Computed values

BTaO₄ (F4̄3m) | HSEsol | V/N 18.0 Å³ per atom [measured: BTaO4 (I41/amd): volume = 8.82 Å³/atom (diffraction)]
Y2NiCu (Amm2) | MACE-MPA-0 (machine-learned potential) | V/N 21.0 Å³ per atom